Simulation summary

Task: estimate the PBEsol result for La4Se3O4 in #38.
Answer: calculated largest spacing between adjacent energy levels near the Fermi level 1.143 eV and calculated E_gap (HOMO-LUMO) 1.143 eV
Measurements on La4Se3O4 (Amm2) find a band gap of 1.9 eV (powder, diffuse reflectance).